Computed values

Within PET-OMat, harmonic, on a structure that the potential relaxed and DFT didn't, calcite-type FeBO3 (remark: without LO-TO splitting) is found to have a highest zone-center phonon of 1186 cm⁻¹.
Within HSEsol, cubic Nd2 O7 Zr2 in Fd-3m (remark: without LO-TO splitting) is found to have a highest zone-center phonon of 774 cm⁻¹.
V2AlC MAX phase in P63/mmc was studied in SCAN (remark: without LO-TO splitting), where its highest zone-center phonon equals 706 cm⁻¹.
Ti3GeC2 MAX phase was studied in optB86b-vdW (remark: without LO-TO splitting), where its highest zone-center phonon equals 669 cm⁻¹. As measured, Ti3GeC2 (P63/mmc) has a highest zone-centre phonon of 664 cm⁻¹ (highest Raman-active mode, A1g, Raman spectroscopy).
xenotime YPO4 in I4_1/amd was studied in r2SCANh (remark: without LO-TO splitting), where its highest zone-center phonon equals 1074 cm⁻¹. In the lab, YPO4 (I41/amd) shows a highest zone-centre phonon of 1056 cm⁻¹ (295 K, micro-Raman).
rock salt EuSe in Fm-3m was studied in r2SCAN+D4 (remark: without LO-TO splitting), where its highest zone-center phonon equals 137 cm⁻¹. As measured, it has a zone-centre TO phonon of 127.8 cm⁻¹ (cubic, 300 K, IR measurement).
chalcopyrite-type ZnGeP2 was studied in rev-vdW-DF2 (remark: without LO-TO splitting), where its highest zone-center phonon equals 378 cm⁻¹. In experiments on it, the highest zone-centre phonon is 399 cm⁻¹ (optical phonon spectroscopy).
Within r2SCAN+rVV10, anti-ReO3 Cu3N (remark: without LO-TO splitting) is found to have a highest zone-center phonon of 680 cm⁻¹. As measured, Cu3N (cubic anti-ReO3, Pm-3m) has a highest zone-centre phonon of 629.1 cm⁻¹ (film, FTIR reflectivity and transmissivity).
Within BEEF-vdW, rock salt MgS (remark: without LO-TO splitting) is found to have a highest zone-center phonon of 218 cm⁻¹. Experimentally, MgS (Fm-3m) has a highest zone-centre phonon of 240 cm⁻¹ (infrared spectroscopy).
Within revPBE, 3C-SiC in F-43m (remark: without LO-TO splitting) is found to have a highest zone-center phonon of 769 cm⁻¹. In the lab, SiC (F-43m) shows a highest zone-centre phonon of 797.5 cm⁻¹ (3C (zinc blende), 292 K, FTIR reflectance).
Within BEEF-vdW, antimonselite (Sb2Se3) (remark: without LO-TO splitting) is found to have a highest zone-center phonon of 220 cm⁻¹. As measured, it has a highest zone-centre phonon of 213 cm⁻¹ (at 300 K, by Raman spectroscopy, on a single crystal).
tetragonal Al14 Ca12 O33 in I-4 was studied in PBEsol, harmonic, on the crystal relaxed again in that (remark: without LO-TO splitting), where its highest zone-center phonon equals 911 cm⁻¹.
Within LDA, cubic AlAs (remark: without LO-TO splitting) is found to have a highest zone-center phonon of 358 cm⁻¹. Experimentally, it has a highest zone-centre phonon of 363 cm⁻¹ (zinc blende, Raman).
Within PET-OMat, harmonic, on a structure that the potential relaxed and DFT didn't, rutile-type MnF2 (remark: without LO-TO splitting) is found to have a highest zone-center phonon of 450 cm⁻¹. In the lab, it shows a highest zone-centre phonon of 476 cm⁻¹ (polarized Raman scattering at room temperature).
Within r2SCAN+rVV10, harmonic, 1T-PtS2 in P-3m1 (remark: without LO-TO splitting) is found to have a highest zone-center phonon of 344 cm⁻¹. Experiment gives PtS2 (P-3m1) a highest zone-centre phonon of 343 cm⁻¹ (film, Raman).
Within vdW-DF-cx, TbPO4 in I41/amd (remark: without LO-TO splitting) is found to have a highest zone-center phonon of 1031 cm⁻¹. As measured, TbPO4 (I41/amd) has a highest zone-centre phonon of 1048 cm⁻¹ (295 K, micro-Raman).
Within PBE+D3, tetragonal Eu1 Pd2 Si2 in I4/mmm (remark: without LO-TO splitting) is found to have a highest zone-center phonon of 388 cm⁻¹. Experimentally, it has a highest zone-centre phonon of 339 cm⁻¹ (tetragonal ThCr2Si2-type, single crystal, 300 K, Raman scattering).
chalcostibite CuSbS2 was studied in BLYP (remark: without LO-TO splitting), where its highest zone-center phonon equals 306 cm⁻¹. In experiments on CuSbS2 (orthorhombic chalcostibite, Pnma), the highest zone-centre phonon is 332 cm⁻¹ (film, Raman spectroscopy).
Within PBE+D3, hcp Mg (remark: without LO-TO splitting) is found to have a highest zone-center phonon of 273 cm⁻¹. As measured, it has a highest zone-centre phonon of 7.23 THz (hcp, 290 K, Γ3+ mode, from force-constant fit to measured phonon data).
zinc-blende GaSb in F-43m was studied in r2SCAN (remark: without LO-TO splitting), where its highest zone-center phonon equals 223 cm⁻¹. As measured, GaSb (F-43m) has a highest zone-centre phonon of 226 cm⁻¹ (by Raman scattering, on a bulk sample).
Within revPBE+D3, tetragonal BiOI in P4/nmm (remark: without LO-TO splitting) is found to have a highest zone-center phonon of 427 cm⁻¹.
2H-WSe2 was studied in r2SCAN+rVV10, harmonic (remark: without LO-TO splitting), where its highest zone-center phonon equals 310 cm⁻¹. As measured, WSe2 (P63/mmc) has a highest zone-centre phonon of 310 cm⁻¹ (resonant Raman scattering).
Within MS2, WOCl4 in I4 (remark: without LO-TO splitting) is found to have a highest zone-center phonon of 831 cm⁻¹.
rock salt NaI was studied in LAK (remark: without LO-TO splitting), where its highest zone-center phonon equals 107 cm⁻¹. Measurements on NaI (Fm-3m) find a highest zone-centre phonon of 115 cm⁻¹ (film, far-infrared transmission).